{"formula": "Cs₂GeF₂Cl₄", "sg": "I4/mmm", "case": "external pressure of 2 GPa", "xc": "AM05", "computed minimum direct band gap [eV]": 2.804}
{"formula": "lanthanum scandium oxide LaScO₃", "sg": "P2₁/m", "xc": "GW (G₀W₀@r2SCAN)", "computed minimum direct band gap [eV]": 5.415, "observed": "LaScO3 (Pnma): band gap = 6.0 eV (onset of optical conductivity)"}